How well do first-principles methods describe rock-salt NaF (Fm-3m)?

Lattice constant a. Calculations give 4.629 Å with DFT-PBEsol, 4.547 Å with HSE06+D3, 4.603 Å with MS2, 4.515 Å with DFT (LDA), 4.538 Å with LAK, 4.571 Å with r2SCAN+rVV10, 4.688 Å with vdW-DF-cx, 4.65 Å with rev-vdW-DF2, 4.696 Å with DFT-PBE, 4.636 Å with PBE0, 4.562 Å with r2SCAN+D3, 4.543 Å with SCAN, 4.637 Å with DFT-HSE06 and 4.582 Å with DFT-r2SCAN. In the lab it is 4.634 Å (powder, X-ray diffraction), 4.633 Å (cubic, 298 K, asymmetric X-ray film method), 4.62 Å (298 K, x-ray diffraction) and 4.624 Å (rock salt).

Grüneisen parameter at 300 K. Calculations give 1.54 with r2SCAN, quasi-harmonic to first order, 1.527 with DFT (LDA), 1.62 with PET-OMAD-S (machine-learned potential), 1.571 with DFT-PBEsol and 1.579 with DFT-PBE. Experiment gives 1.499 (rock salt, 295 K, from expansion, bulk modulus, heat capacity), 1.51 (298 K), 1.5 (295 K, quoted experimental value) and 1.57 (298.15 K, thermodynamic).

Debye temperature. Calculations give 465 K with DFT-PBE, 504 K with DFT-r2SCAN, 465 K with BLYP, 485 K with PBE0, 514 K with r2SCAN0, 466 K with AM05, 504 K with r2SCAN+D4, 484 K with PBE+D3, 476 K with SCAN, 485 K with DFT-HSE06, 480.8 K with DFT-PBEsol, 475.5 K with PW91, 512.6 K with DFT (LDA) and 488 K with vdW-DF2. Measurements give 492 K (cubic, single crystal).